Calculated properties

Sc3AuIn2 in P4/mmm, (101) face, film thickness 12.7 Å
functional: vdW-DF3-opt1
density of electronic states g(E) within roughly 0.2 eV on either side of the Fermi level: 0.772 states/eV per atom

Nb2WMo in F-43m, Nb(Mo)^{×} defect, 32 atoms/cell
functional: r2SCAN
average outward relaxation of the first-neighbor shell around the defect: 0.026 Å
maximum host-atom displacement: 0.026 Å

Ti4P3 in I-43d, As(P) defect, 1 of 12 replaced
functional: BLYP
density of electronic states g(E) within roughly 0.4 eV on either side of the Fermi level: 0.747 states/eV per atom

magnesium telluride in Imm2, V(Te)^{×} defect, biaxially strained by +0.5% in the (110) plane, supercell of 32 atoms, magnesium-rich
functional: LAK
remark: doubtful: it includes the strain energy of another functional's geometry
formation energy: 1.84 eV

Mg2Zn3S4Te in R3m, (11-20) face, film thickness 3.9 Å
functional: r²SCAN+rVV10
electron affinity: 3.22 eV

TaCoCuAl in F-43m, Ir(Co) defect, 1 of 8 replaced
functional: PBEsol
substitution energy E_sub: -0.60 eV

BaCuO6I in P312, S(O) defect, 2.08% S doping
functional: DD-r²SCANH
calculated largest energy gap near the Fermi level: 2.080 eV
calculated energy gap between occupied and unoccupied states: 2.080 eV
total magnetic moment per cell: 14 μB
largest atomic spin magnetic moment: 1.112 μB

WMoS2Se2 in C2/m, ultrathin sheet, 1L
functional: vdW-DF3-opt2
remark: doubtful
ionization energy: 5.42 eV

FeSbTe in Pnma
functional: LDA
remark: not the ground state
density of electronic states g(E) within roughly 0.4 eV on either side of the Fermi level: 1.173 states/eV per atom
spin polarisation near the Fermi level: -42.02 %
largest atomic spin magnetic moment: 1.848 μB

Y2ScNiCu2Al3 in Amm2, Cd(Cu) defect, 1 of 8 replaced
functional: PBEsol
substitution energy E_sub: 0.34 eV

Ba3La4O9 in R3, Lu(La) defect (site 4 of 4), 1 of 8 replaced
functional: DSH
calculated largest energy gap near the Fermi level: 5.763 eV
calculated energy gap between occupied and unoccupied states: 5.763 eV

LaAuO in P4/nmm, (101) face, film thickness 10.6 Å
functional: HSE06
ionization energy: 4.15 eV

Cu2ZnGeS2Se2 in Fmm2, Ga(Ge) defect, 20% Ga doping
functional: HSE06
calculated largest energy gap near the Fermi level: 1.167 eV
calculated energy gap between occupied and unoccupied states: 0.000 eV
experiment: Cu2ZnGeS2Se2 (alloy, I-4): band gap = 1.69 eV (film, external quantum efficiency edge)

Sr2CuO2At in R-3m
functional: r2SCAN
lattice constant a: 4.128 Å
unit cell dimension c: 30.06 Å

nickel germanate in Fd-3m, Hf(Ni) defect, 1 of 8 replaced
functional: DD-RSH-CAM
remark: doubtful: the moment doesn't fit the electron count, so bands are partly filled on this k-mesh
calculated largest energy gap near the Fermi level: 3.661 eV
calculated energy gap between occupied and unoccupied states: 0.000 eV
total magnetic moment per cell: 13.5 μB
largest atomic spin magnetic moment: 1.842 μB

LaIrPdGa2 in P4/nmm
functional: r²SCAN+SOC
density of electronic states g(E) within roughly 0.2 eV on either side of the Fermi level: 0.748 states/eV per atom

Heusler MnFe2Al in Fm-3m
functional: optB86b-vdW
remark: not the ground state
density of electronic states g(E) within roughly 0.4 eV on either side of the Fermi level: 0.889 states/eV per atom
spin polarisation near the Fermi level: 69.93 %
largest atomic spin magnetic moment: 2.146 μB

CoCu2 in P-6m2, (11-20) face, film thickness 3.7 Å
functional: HSEsol
density of electronic states g(E) within roughly 0.2 eV on either side of the Fermi level: 0.221 states/eV per atom
largest atomic spin magnetic moment: 2.181 μB

WMo2Se4Te2 in Cm, sheet, 1 layer
functional: N12-SX
calculated direct gap Eg,dir: 1.814 eV

Zr2AlSi2 in C2/c, (010) surface, 10.4 Å film
functional: r2SCAN
density of electronic states g(E) within roughly 0.2 eV on either side of the Fermi level: 0.423 states/eV per atom

Nb2Mo2S3Se5 in P3m1, Te(Se) defect (site 2 of 5), 1 of 15 replaced
functional: LDA
remark: doubtful: it includes the strain energy of another functional's geometry
substitution energy E_sub: 0.69 eV

NbW2Mo5 in I4/mmm, V(W)^{×} defect, relative to the pure elements, supercell of 32 atoms
functional: HSE06
remark: doubtful: it includes the strain energy of another functional's geometry
formation energy: 4.70 eV

Ga4Al3P4As3 in Cm, P(As)^{×} defect (next to 2 Al and 2 Ga), 42 atoms/cell
functional: HSE06
average outward relaxation of the first-neighbor shell around the defect: -0.063 Å
maximum host-atom displacement: 0.063 Å

Ni2AuCuSn4 in P-3m1, (10-10) face, film thickness 3.5 Å
functional: r²SCAN+rVV10
remark: doubtful: it includes the strain energy of another functional's geometry
surface energy: 1.10 J/m2

RuCo4Ni in Amm2
functional: r2SCAN
remark: doubtful
ΔHf: 0.08 eV atom⁻¹

LaPtAlSi2 in I4mm, (100) face, film thickness 10.9 Å
functional: HSE06
remark: doubtful: it includes the strain energy of another functional's geometry
surface energy: 1.07 J/m2

Ge9S9AsSe8, ultrathin sheet, dopants far apart
functional: r2SCAN
density of electronic states g(E) within roughly 0.4 eV on either side of the Fermi level: 0.021 states/eV per atom

MgAl2B6, thin film exposing the (10-10) face, ~14 Å thick ({11-20} of the parent hexagonal lattice), outermost Al replaced by In
functional: SG4
calculated band gap Eg: 0.00 eV

Te2As2S in R-3m, ultrathin sheet, 2-layer
functional: MS-PBEl
electron band mass: 0.08 mₑ

V3Cu in Cmmm, (010) face, film thickness 7.8 Å
functional: HISS
calculated band gap Eg: 0.00 eV

Mg2Ag3PdAl4 in P1
functional: r2SCAN
mean interatomic distance between palladium and its 11 nearest neighbouring atoms: 2.833 Å

FeCoNi3 in R3m, (11-20) face, film thickness 8.6 Å
functional: PBEsol
net spin moment: 1.29 μ_B/atom